At the GW (G₀W₀@PBE) level, zinc-blende GaAs (space group F-43m) (-1.6% biaxial strain in the (001) plane) shows a theoretical bandgap of 0.7 eV. Experimentally, unstrained GaAs (zincblende, F-43m) has a band gap of 1.42 eV (300 K, spectroscopic ellipsometry).